{"formula": "zinc-blende indium monophosphide", "xc": "DFT (PBEsol)", "average volume per atom [Å^3/atom]": 25.3, "experimental value": "volume = 25.27 Å³/atom (diffraction)"}
{"formula": "Ta3W2C5", "sg": "C2/m", "case": "-4.5% isotropic strain within the (001) plane", "xc": "PET-OMat-S (machine-learned potential)", "average volume per atom [Å^3/atom]": 10.4}
{"formula": "BiIn2GaO6", "sg": "R3", "xc": "SevenNet-0 (machine-learned potential)", "average volume per atom [Å^3/atom]": 13.3}
{"formula": "TiSiC2", "sg": "P-4m2", "xc": "SevenNet-0 (machine-learned potential)", "average volume per atom [Å^3/atom]": 11.7}
{"formula": "HfZr2S6", "sg": "P-3m1", "case": "-4.5% isotropic strain within the (0001) plane", "xc": "PET-OMat-S+D3(BJ) (machine-learned potential)", "average volume per atom [Å^3/atom]": 19.3}
{"formula": "ε-Hf3N2", "case": "uniaxial [0001] strain of -2%", "xc": "DFT (PBE)", "average volume per atom [Å^3/atom]": 13.8}
{"formula": "Zr10CrSb5", "sg": "I422", "case": "uniaxial [110] strain of -1%", "xc": "revPBE", "average volume per atom [Å^3/atom]": 22.2}
{"formula": "Pt3PdGeSi3", "sg": "Pm", "case": "-0.5% isotropic strain within the (010) plane", "xc": "AM05", "average volume per atom [Å^3/atom]": 15.0}